Simulation summary

Task: estimate the DFT (PBEsol) result for Nb2SnO6 (space group No. 164).
Answer: hole effective mass (harmonic mean over directions) 1.589 mₑ

Q: What does DFT (PBEsol) give for Sr2InTaO6 (space group No. 87)?
A: The electron effective mass is 0.58 mₑ.

Task: estimate the DFT (PBEsol) result for CaLa2TiO6 (space group No. 14) ([010] axis strained by +1.5%, remaining dimensions unchanged).
Answer: theoretical minimum direct energy gap 3.265 eV

Q: What does DFT (PBEsol) give for SnC (space group No. 186)?
A: The isotropic shear modulus μ (Hill approximation) is 88.71 GPa, the Hill Young's modulus EH is 218.4 GPa, the elastic stiffness constant C11 is 264.6 GPa, the elastic stiffness constant C12 is 85.72 GPa and the elastic stiffness constant C13 is 55.54 GPa.

Task: estimate the SevenNet-l3i5 (machine-learned potential) result for Ti4CAs (space group No. 119).
Answer: lowest q = 0 optical phonon frequency ν_opt (minus sign if imaginary) -41.15 1/cm

Task: estimate the DFT (PBEsol) result for KNa2AgO2 (space group No. 107).
Answer: atomic volume 18.2 Å^3/atom

Q: What does r2SCAN meta-GGA give for a 2D sheet of BN (-1.2% uniaxial strain along the shortest lattice vector)?
A: The strain energy is 3.605 meV/atom and the in-plane uniaxial stress (+ tensile, − compressive) is -3.585 N/m.

Task: estimate the SCAN result for SnGeSi6 (space group No. 160).
Answer: theoretical band-gap energy 0.45 eV

Q: What does DFT (PBEsol) give for a 2D sheet of TaWTe4 (biaxially strained in plane by -1.5%)?
A: The work function Φ is 4.85 eV.

Q: What does PET-OMAD-S (machine-learned potential) give for In2NP (space group No. 156)?
A: The atomic volume is 20.1 Å^3/atom.

Task: estimate the DFT (PBEsol) result for BeSO4 (space group No. 82) (uniaxially strained by -2% along [110]) (remark: without LO-TO splitting).
Answer: top zone-centre optical mode 1095 1/cm

Task: estimate the PET-OMat-S (machine-learned potential) result for Cd2STe (space group No. 156) ((0001)-plane biaxial strain: +3%).
Answer: atomic volume 32.2 Å^3/atom

Q: What does DFT (PBE) give for Cd2Bi (space group P63/mmc) (at 1.5 GPa)?
A: The atomic volume is 26.2 Å^3/atom.

Task: estimate the TASK result for WMoSe4 (space group P-6m2) (-1.6% biaxial strain in the (0001) plane).
Answer: theoretical band-gap energy 1.14 eV
Experimentally, Mo0.5W0.5Se2 (monolayer, P63/mmc) has an optical gap of 1.63 eV (monolayer, 12 K, photoluminescence).

Q: What does DFT (PBEsol) give for HfZrW2Mo2 (space group No. 44) (pressure: 3 GPa)?
A: The theoretical band-gap energy is 0.00 eV.

Q: What does HSE06@PBE give for Pb3F5Br (space group No. 36) (pressure: 4.5 GPa)?
A: The theoretical band-gap energy is 4.46 eV.